{"compound": "Na3CeF7", "space_group": "Cm", "method": "r2SCAN shifted to the HSE06 gap", "refractive index in the long-wavelength limit": 1.46, "ε∞": 2.14, "refractive index n (λ = 589 nm)": 1.48, "long-wavelength Δn": 0.029, "optical anisotropy Δn (589 nm)": 0.031, "Abbe number": 36}
{"compound": "Y5Pd2Sn", "space_group": "I4/mcm, no. 140", "method": "r2SCAN", "electronic density of states at the Fermi level N(EF) [per eV per atom]": 0.90}
{"compound": "Sr2NpPuO6", "space_group": "P21/c, no. 14", "method": "r2SCAN+U", "occupation n_5f per Pu atom": 4.8, "occupied Pu 5f band center relative to the valence band maximum [eV]": -1.82, "occupation n_2p per O atom": 4.9, "occupied O 2p band center relative to the valence band maximum [eV]": -3.21}
{"compound": "Sr2OTe", "space_group": "Cmcm, no. 63", "method": "r2SCAN+rVV10", "closest Sr–O contact distance [angstrom]": 2.39, "closest Sr–Te contact distance [angstrom]": 3.38}
{"compound": "K2RuONI5", "space_group": "Pnma, no. 62", "method": "HSE06", "computed bandgap [eV]": 2.2}
{"compound": "AuHf4N2S", "space_group": "P-6m2", "method": "r2SCAN", "ħω_p (intraband, unscreened) [eV]": 3.43, "minimum principal-axis bare plasma energy ħω_p,min [eV]": 2.40, "ħω of the lowest plasmon [eV]": 17.75, "plasmonic FOM (−Re ε/Im ε) at 633 nm": 0.33, "solar-weighted absorptance of an optically thick sample [%]": 40, "VLT (10 nm film) [%]": 27}
{"compound": "NiB2S4O16", "space_group": "C2/c", "method": "r2SCAN+U shifted to the HSE06 gap", "direct absorption onset at α = 1 μm⁻¹ [eV]": 5.92, "computed E_onset − Eg [eV]": 0.21, "direct absorption onset at α = 10 μm⁻¹ [eV]": 9.73, "absorption coefficient at 589 nm from direct transitions [per μm]": 0.00, "theoretical maximum power conversion efficiency of a 0.5 μm thick solar cell from direct absorption [%]": 0.0}
{"compound": "TbYGeBr2", "space_group": "P3m1, no. 156", "method": "r2SCAN+rVV10", "electron effective mass in the ab plane [m_e]": 0.23, "effective electron mass in the c direction [m_e]": 1.1}
{"compound": "BaRuGa3", "space_group": "Pm-3m, no. 221", "method": "r2SCAN", "free-carrier plasma frequency [eV]": 2.80, "root-mean-square Fermi velocity [×10⁵ m/s]": 3.35, "bulk resistivity × electron mean free path [×10⁻¹⁶ Ω m²]": 23.1}
{"compound": "Li3Sc2VO6", "space_group": "P-1", "method": "r2SCAN+U", "me* (22° from [111]) [m_e]": 1.8, "me* (15° from [10−1]) [m_e]": 3.2, "me* (13° from [1−10]) [m_e]": 8.9}
{"compound": "Zr5InBi3", "space_group": "P63/mcm, no. 193", "method": "r2SCAN", "ρ × λ (worst axis) [×10⁻¹⁶ Ω m²]": 37.7}
{"compound": "MnCr2O4 (manganese(II) chromite)", "space_group": "Pnma, no. 62", "method": "r2SCAN+U", "total magnetic moment per atom [μ_B/atom]": 0.0, "experiment": "MnCr2O4 (spinel, Fd-3m): saturation moment per atom 0.171 μB (net moment below Curie temperature, conical spiral structure)"}
{"compound": "LaIrCuGa2", "space_group": "P4/nmm, no. 129", "method": "r2SCAN", "L* (CIELAB colour)": 78, "CIELAB a*": 0.00, "colour coordinate b*": 1, "chroma (C*ab)": 1}
{"compound": "LiCuNp2O2Te2", "space_group": "P-4m2, no. 115", "method": "r2SCAN", "energy offset ΔE to the next same-spin valence band [eV]": 0.00}
{"compound": "RhGeO4", "space_group": "I41md", "method": "r2SCAN", "solar-weighted absorptance of an optically thick sample [%]": 76, "VLT (10 nm film) [%]": 71, "bandwidth of hyperbolic dispersion [eV]": 0.00, "average imaginary part of the interband relative permittivity (800–2500 nm)": 8.3}
{"compound": "Rb2CuRhBr6", "space_group": "P-3m1, no. 164", "method": "HSE06", "computed min. direct gap [eV]": 1.60, "computed band gap with SOC [eV]": 1.58}
{"compound": "Fr2SiSe4", "space_group": "C2/m, no. 12", "method": "r2SCAN+rVV10", "average QTAIM charge of Fr [e]": 0.81, "average QTAIM charge of Si [e]": 2.25, "average QTAIM charge of Se [e]": -0.97}
{"compound": "CsMo6Te7", "space_group": "R-3, no. 148", "method": "r2SCAN+rVV10", "shear modulus of elasticity [GPa]": 12.7, "tensile modulus [GPa]": 34.0, "transverse contraction ratio": 0.34, "crystallographic density Dx [g cm⁻³]": 6.80, "hydrostatic bulk modulus [GPa]": 32.2, "universal anisotropy index A^U": 4.0}
{"compound": "Y5SbTe4", "space_group": "I4/mmm", "method": "r2SCAN+rVV10", "bulk modulus B [GPa]": 65}
{"compound": "La4CBi2", "space_group": "I4/mmm, no. 139", "method": "r2SCAN+rVV10", "free-carrier plasma frequency [eV]": 2.79, "root-mean-square Fermi velocity [×10⁵ m/s]": 3.49, "bulk resistivity × electron mean free path [×10⁻¹⁶ Ω m²]": 23.0, "minimum unscreened plasma frequency [eV]": 2.55, "maximum plasma energy ħω_p [eV]": 2.91, "ρ × λ (best axis) [×10⁻¹⁶ Ω m²]": 21.3}
{"compound": "MnInCrO4", "space_group": "Imma, no. 74", "method": "r2SCAN+U", "bulk modulus B [GPa]": 162}
{"compound": "ordered YAgSe1.5S0.5", "space_group": "Cm, no. 8", "method": "r2SCAN", "electron effective mass for density of states calculations [m_e]": 0.43, "effective conduction band density of states (300 K) [cm⁻³]": 7.1e+18, "energy offset of the second conduction band from the first [eV]": 0.28, "hole effective mass mp* [m_e]": 0.60, "hole density-of-states effective mass [m_e]": 0.58, "Nv at room temperature [cm⁻³]": 1.1e+19}
{"compound": "Sr4CaRu3O12", "space_group": "Im-3m", "method": "r2SCAN", "hydrostatic bulk modulus [GPa]": 145}
{"compound": "Pd3Au2In8", "space_group": "Cmmm", "method": "r2SCAN", "occupation n_5p per In atom": 2.0, "barycentre of the filled part of the In 5p band referenced to the Fermi energy [eV]": -3.64}
{"compound": "C5H13ClN2O2", "space_group": "P21, no. 4", "method": "r2SCAN+rVV10", "volume per atom [Å3/atom]": 8, "experiment": "volume 8.52 Å³/atom (100 K, diffraction)"}
{"compound": "MgCuIn2", "space_group": "P4mm, no. 99", "method": "r2SCAN", "L* (CIELAB colour)": 95, "CIELAB a*": 0.00, "colour coordinate b*": 1, "chroma (C*ab)": 1}
{"compound": "Cu6Zn", "space_group": "R-3", "method": "r2SCAN", "shear modulus of elasticity [GPa]": 54.1, "tensile modulus [GPa]": 145, "transverse contraction ratio": 0.34, "crystallographic density Dx [g cm⁻³]": 9.05, "hydrostatic bulk modulus [GPa]": 155, "universal anisotropy index A^U": 2.0}
{"compound": "TiFe5", "space_group": "Cmmm", "method": "r2SCAN", "Ti 3d PDOS at EF (states/eV/Ti atom)": 0.46, "Fe 3d PDOS at EF (states/eV/Fe atom)": 0.57}
{"compound": "LiHgVO4", "space_group": "P-421m, no. 113", "method": "r2SCAN+rVV10 shifted to the HSE06 gap", "refractive index in the long-wavelength limit": 2.03, "ε∞": 4.13, "refractive index n (λ = 589 nm)": 2.09, "long-wavelength Δn": 0.069, "optical anisotropy Δn (589 nm)": 0.080, "Abbe number": 24}
{"compound": "FePtSb4", "space_group": "P2/m, no. 10", "method": "r2SCAN", "remark": "metallic, and in good metals electrons carry most of the heat", "bulk/shear modulus ratio": 1.80, "speed of longitudinal sound waves [km s⁻¹]": 4.20, "S-wave velocity VS [km s⁻¹]": 2.37, "average acoustic velocity [km s⁻¹]": 2.64, "Debye temperature θD [K]": 279, "κ_min [W/(m K)]": 0.63}
{"compound": "Sc2TaRh9", "space_group": "P4/mmm, no. 123", "method": "r2SCAN", "DOS at EF with SOC [per eV per atom]": 0.85, "binding energy per atom relative to free atoms (SOC included) [eV/atom]": 5.88}
{"compound": "Na5Co2O5", "space_group": "C2/c", "method": "r2SCAN+U", "closest Co–O contact distance [angstrom]": 1.78, "closest Na–O contact distance [angstrom]": 2.29}